First-principles data

Stillinger-Weber (force field) run on HgTe (space group F-43m), -2.4% biaxial strain in the (001) plane (remark: without LO-TO splitting) finished: highest optical phonon frequency at Γ = 174 cm⁻¹ [experimental value: HgTe (zinc blende, F-43m): highest zone-centre phonon = 116 cm⁻¹ (film, 1.5 K, resonant Raman scattering)]
rVV10 run on TaNbSn (space group I4mm, tetragonal) finished: DOS near E_F (about ±0.2 eV) = 0.493 states/eV per atom, average Fermi velocity = 4.464 10⁵ m/s
MS0 run on ScVB4 (space group Immm, orthorhombic) (remark: doubtful: it includes the strain energy of another functional's geometry) finished: E_f = -0.77 eV atom⁻¹
OFR2 run on AlB2-type TiB2 (space group P6/mmm) finished: DOS near E_F (about ±0.4 eV) = 0.142 states/eV per atom